1. cubic elpasolite Cs2NaGdF6: DFT-PBE average volume per atom 19.9 Å³/atom
2. Cs4Sn3Br12 in R3m: r2SCAN+rVV10 average volume per atom 36.8 Å³/atom
3. MgNiTiO4 in Imma: r2SCAN+U average volume per atom 10.6 Å³/atom
4. LiC6I in P3: DFT-r2SCAN average volume per atom 14.6 Å³/atom
5. FeNiRh3Sn in I4/mmm: DFT-r2SCAN average volume per atom 14.1 Å³/atom
6. CuGaSnS4 in I-4: DFT-r2SCAN average volume per atom 22.0 Å³/atom
7. Ni2TiSn in Fm-3m: DFT-PBE average volume per atom 14.4 Å³/atom; vs lab value: volume 14.11 Å³/atom (diffraction)
8. K2CuSb in Cmcm: DFT-PBE average volume per atom 33.4 Å³/atom
9. FrLiMg2Bi2 in P-3m1: DFT-r2SCAN average volume per atom 33.3 Å³/atom
10. NaGdSiS4 in Pnma: DFT-HSE06 average volume per atom 24.4 Å³/atom
11. Rb2Sn2O3 in R-3m: r2SCAN+rVV10 average volume per atom 22.6 Å³/atom; vs lab value: volume 23.07 Å³/atom (diffraction)
12. LuMnCoSi2 in I-4m2: DFT-r2SCAN average volume per atom 14.8 Å³/atom
13. Ba4Ge15Si8 in Pm-3n: DFT-r2SCAN average volume per atom 23.1 Å³/atom
14. Eu2HClF2 in P-3m1: DFT-r2SCAN average volume per atom 17.3 Å³/atom
15. Cu2SnTe3 in Cc: DFT-HSE06 average volume per atom 29.1 Å³/atom
16. Na2Mn2As2O7(AsO4) in C2: r2SCAN+U average volume per atom 13.8 Å³/atom